Computed values

Calculations on MgPd3Cu2 in P-3m1 with rSCAN yield an average volume per atom of 13.9 Å^3/atom.
Experimentally, unstrained WP (Pnma) has a volume of 14.39 Å³/atom (diffraction). Calculations on MnP-type WP in Pnma, #62 (+1.5% [010] uniaxial strain) with DFT-PBEsol yield an average volume per atom of 14.4 Å^3/atom.
With optPBE-vdW, we obtain for Ca3Y in P4/mmm, #123 an average volume per atom of 38.6 Å^3/atom.
With HISS, we obtain for Au7Li in I4/mmm, #139 an average volume per atom of 17.0 Å^3/atom.
Calculations on BaMoSe3 in Pm-3m, #221 with AM05 yield an average volume per atom of 24.8 Å^3/atom.
With MACE-MPA-0 (machine-learned potential), we obtain for TaTi3Co12 in Immm, #71 (external pressure of 3 GPa) an average volume per atom of 11.8 Å^3/atom.
With DFT-HSE06, we obtain for Hf2NbAl in Cmcm, #63 an average volume per atom of 19.4 Å^3/atom.
With vdW-DF3-opt2, we obtain for HfZr4In in Cmmm, #65 an average volume per atom of 22.1 Å^3/atom.
Calculations on Sc2Rh6B in Fm-3m, #225 with r2SCAN-L yield an average volume per atom of 14.3 Å^3/atom.
Calculations on AgH2OCl in Pmma, #51 with DFT-PBEsol yield an average volume per atom of 13.2 Å^3/atom.
With rev-vdW-DF2, we obtain for Sn3S4Te2 in P3m1, #156 an average volume per atom of 25.8 Å^3/atom.
With PET-OMat-S (machine-learned potential), we obtain for BeHg3S4 in P-43m, #215 (biaxial ε∥ = +2.4%, (001) plane) an average volume per atom of 23.5 Å^3/atom.
With WC, we obtain for Co3Pd in P-6m2, #187 (non-spin-polarized) an average volume per atom of 11.3 Å^3/atom.
Calculations on Sr6AlInO2 in Fm-3m (-0.75% biaxial strain in the (001) plane) with DFT-PBEsol yield an average volume per atom of 27.0 Å^3/atom.
Calculations on TaMo2W3Al2 in C2, #5 with PET-OMat-S (machine-learned potential) yield an average volume per atom of 15.9 Å^3/atom.
With r2SCAN+rVV10, we obtain for Al3Ni4 in I4/mmm, #139 an average volume per atom of 11.8 Å^3/atom.
With HSEsol, we obtain for Sc2Rh4ZnPb in R-3m, #166 an average volume per atom of 15.4 Å^3/atom.
Calculations on Rh5Al3 in Cmmm, #65 with DFT-HSE06 yield an average volume per atom of 13.4 Å^3/atom.
Calculations on TiCo6Al5 in Cmmm, #65 with DFT-r2SCAN yield an average volume per atom of 11.5 Å^3/atom.
Calculations on Sr2Zr3O8 in C2/m with DFT-r2SCAN yield an average volume per atom of 15.4 Å^3/atom.
Calculations on Mg4CdSnS6 in P2/m, #10 with DFT-HSE06 yield an average volume per atom of 19.2 Å^3/atom.
In the lab, CBr2Se4 (Pna21) shows a volume of 26.82 Å³/atom (diffraction). With r2SCAN+rVV10, we obtain for CBr2Se4 in Pna21, #33 an average volume per atom of 26.6 Å^3/atom.
With Stillinger-Weber (force field), we obtain for Cd6S2SeTe3 in Cm an average volume per atom of 29.7 Å^3/atom.
In experiments on unstrained AlCu (C2/m), the volume is 14.03 Å³/atom (diffraction). With PET-OMat-S (machine-learned potential), we obtain for eta2-AlCu (biaxial ε∥ = +2.25%, (001) plane) an average volume per atom of 14.4 Å^3/atom.
With DFT-r2SCAN, we obtain for Hf2PtNiSi4 in Pm (-1.5% biaxial strain in the (001) plane) an average volume per atom of 14.5 Å^3/atom.
With HSE06+D3, we obtain for C2Br6Zn in P21/c, #14 (external pressure of 2 GPa) an average volume per atom of 26.3 Å^3/atom.
Calculations on V2PdAg in P4/mmm, #123 with PET-OMat-S (machine-learned potential) yield an average volume per atom of 14.8 Å^3/atom.
Calculations on Hf2InO in P63/mmc, #194 with DFT-r2SCAN yield an average volume per atom of 16.5 Å^3/atom.
Calculations on C6H6IP in P21/m, #11 (external pressure of 1 GPa) with PET-OMat-S+D3(BJ) (machine-learned potential) yield an average volume per atom of 11.7 Å^3/atom.
Calculations on K2SnAs2 in Ibam, #72 (-1.6% [010] uniaxial strain) with DFT-HSE06 yield an average volume per atom of 34.0 Å^3/atom.
With DFT-r2SCAN, we obtain for YLuO3 in Pnma, #62 (biaxial ε∥ = -1.5%, (100) plane) an average volume per atom of 13.3 Å^3/atom.
With DFT-PBEsol, we obtain for CoNi in Pmma (at 20 GPa) an average volume per atom of 9.7 Å^3/atom.